Calculated properties

rock-salt lead monoselenide by RPBE (remark: negative for an imaginary frequency, though too near zero to be told from a real one) => TO phonon at Γ -17.7 cm⁻¹; vs lab value: zone-centre TO phonon 44 cm⁻¹ (300 K)
Cs3Nb2AsSe11 (Cc), at the r2SCAN+rVV10 geometry by GLLB-SC => calculated band gap 2.14 eV
La2ZrS5 (Pnma), using the r²SCAN-relaxed structure by LC-ωPBE => calculated band gap 6.52 eV
rock-salt silver monobromide (Fm-3m) by B3LYP => highest phonon at Γ with LO-TO splitting 116 cm⁻¹, LO phonon at Γ 116 cm⁻¹; vs lab value: zone-centre LO phonon 139 cm⁻¹ (low-temperature value where available)
rock-salt lanthanum monosulphide (Fm-3m) by r²SCANh => lattice constant a 5.881 Å; vs lab value: a = 5.854 Å (cubic)
C15 NbCo2 (Fd-3m) by revPBE => net moment 0.21 μB/atom
β′-MgAg by r²SCANh => volume 18.0 Å³/atom; vs lab value: volume 18.16 Å³/atom (diffraction)
cubic cobalt diselenide by MS2 => volume 16.7 Å³/atom; vs lab value: volume 16.76 Å³/atom (diffraction)
orthorhombic YFO (Pnma) by LAK (remark: without LO-TO splitting) => top optical phonon 630 cm-1
BaTm2ZnO5 (Pnma) by HSE06+D3 => electronic permittivity 3.96
B2 cobalt monoaluminide by PBE+D3 => energy of formation -0.65 eV/atom; vs lab value: formation enthalpy -26.4 kcal/mol (298 K)
beryllonite (NaBePO4) (P21/c) by r²SCANh => calculated band gap 7.50 eV
strontium yttrium niobate (P21/c) by r²SCAN => cohesive energy 6.51 eV per atom
dimercury difluoride (I4/mmm) by r²SCAN => energy of formation -1.34 eV/atom; vs lab value: formation enthalpy -485 kJ/mol for Hg2F2 (298 K)
tremolite (Ca2Mg5Si8O22(OH)2) by B3LYP => calculated band gap 7.08 eV
B2 YRh (Pm-3m) by r²SCAN+D3 => spin moment of Rh 0.00 μB
rock-salt lanthanum monotelluride by r²SCAN+D3 => lattice constant a 6.457 Å; vs lab value: a = 6.429 Å (NaCl type)
alpha-BiB3O6 (C2) by BEEF-vdW => elastic constant C33 116 GPa, elastic constant C44 13.2 GPa, elastic constant C66 66.6 GPa
Tl2Hg3Se4 (C2/c), at the r2SCAN+rVV10 geometry by G0W0@r²SCAN => calculated band gap 1.92 eV; vs lab value: optical gap 1.57 eV (at an unstated temperature)
zirconium trisulphide (P21/m) by BEEF-vdW => lattice constant a 5.232 Å, lattice constant b 3.656 Å, lattice constant c 9.466 Å, cell angle β 97.17 degrees; vs lab value: a = 5.12, b = 3.62, c = 8.98 Å (powder X-ray diffraction, on the paper's own axes)
rock-salt lead monotelluride by optB86b-vdW => longitudinal speed of sound 3.08 km/s, transverse speed of sound 1.79 km/s, Debye temperature 171 K; vs lab value: longitudinal speed of sound 2910 m/s (rock-salt, ultrasonic), transverse speed of sound 1610 m/s (rock-salt, ultrasonic), Debye temperature 130 K (calorimetric, average over 20-260 K)
nickel by revPBE => spin moment of Ni 0.70 μB; vs lab value: ordered moment 0.6 μB (for Ni, reduced to saturation at 0 K)
FeTe2O5Br (P21/c) by r²SCAN+U+rVV10 => lattice constant a 13.394 Å, lattice constant b 6.596 Å, lattice constant c 14.221 Å, cell angle β 108.27 degrees
Sc5Sn3 (P63/mcm) by BEEF-vdW, with its ensemble's spread => energy of formation -0.64 eV/atom
caesium hexafluorohafnate (P-3m1) by B3LYP (remark: the highest of several in any direction) => LO phonon at Γ 518 cm⁻¹
lanthanum oxide bromide (P4/nmm) by LDA => calculated band gap 3.43 eV; vs lab value: optical gap 5.35 eV (powder, diffuse reflectance edge)
PdCrO2 (R-3m) by optB88-vdW (remark: in its own antiferromagnetic order) => net moment 0.00 μB/atom
Th3Si2 (P4/mbm) by PET-MAD (a learned potential that was trained on r²SCAN), at its own relaxed structure and not DFT's => energy of formation -0.68 eV/atom; vs lab value: formation enthalpy -284.9 kJ/mol (tetragonal, 298 K)
Y2Mo4O15 (P21/c), on the r2SCAN structure by LAK => calculated least direct gap 3.89 eV
rock-salt TiN (Fm-3m), on the r2SCAN structure by RPA (remark: from hcp Ti) => energy of formation -1.76 eV/atom; vs lab value: formation enthalpy -336 kJ/mol, or -1.74 eV/atom (NaCl type, 298 K)
cadmium germanium diphosphide chalcopyrite by LDA => volume 21.5 Å³/atom; vs lab value: volume 22.15 Å³/atom (diffraction)
xenotime yttrium(III) phosphate (I41/amd) by vdW-DF-cx (remark: without LO-TO splitting) => top optical phonon 1028 cm-1; vs lab value: highest zone-centre phonon 1058 cm⁻¹ (Raman)